We ran PET-MAD-S 1.6 (machine-learned potential) on HfTaO₄ [#166] (-0.5% uniaxial strain parallel to [0001]) and found that its volume is 10.5 Å³ per atom.

We ran PET-OMat-S (machine-learned potential) on ZrTiPb₂ [#51] (+2% uniaxial strain parallel to [100]) and found that its volume is 23.1 Å³ per atom.

When MgZnO₂ [#156] is calculated with SevenNet-l3i5 (machine-learned potential), the volume is 12.3 Å³ per atom.

When beta-H₂CdO₂ (-2.4% biaxial strain parallel to (0001)) is calculated with PBE+D3(BJ), the volume is 9.7 Å³ per atom. Experimentally, unstrained H2CdO2 (Cm) has a volume of 9.85 Å³/atom (diffraction).

We ran DFT-PBEsol on HgZn₃S₄ [#156] (-2% biaxial strain parallel to (10-10)) and found that its volume is 20.2 Å³ per atom.

When Sn5Ge3 [P-43m] (+1.2% biaxial strain in the (001) plane) is calculated with DFT-PBEsol, the volume is 30.5 Å³ per atom.

We ran DFT-r2SCAN on LiPdGa₂ [#123] (ordered P4/mmm structure with 33% unlike-atom pairs) and found that its volume is 14.4 Å³ per atom. Experiment gives LiPdGa2 (Fm-3m) a volume of 13.87 Å³/atom (diffraction).

We ran DFT-r2SCAN on Ta₂VNb₃C₆ [#12] and found that its volume is 10.9 Å³ per atom.

We ran PET-OMAD-S (machine-learned potential) on GeSi7 [R3m] (-1.5% biaxial strain in the (0001) plane) and found that its volume is 19.9 Å³ per atom.

When HfTiO₄ (hafnium titanate) [#123] is calculated with MACE-MPA-0 (machine-learned potential), the volume is 10.2 Å³ per atom.

When WRuIr₂O₈ [#47] (-3% biaxial strain parallel to (001)) is calculated with DFT-PBE, the volume is 10.6 Å³ per atom.

When rock-salt CaS [Fm-3m] (+0.75% biaxial strain in the (001) plane) is calculated with DFT-PBE, the volume is 23.5 Å³ per atom. Measurements on unstrained CaS (Fm-3m) find a volume of 23.03 Å³/atom (diffraction).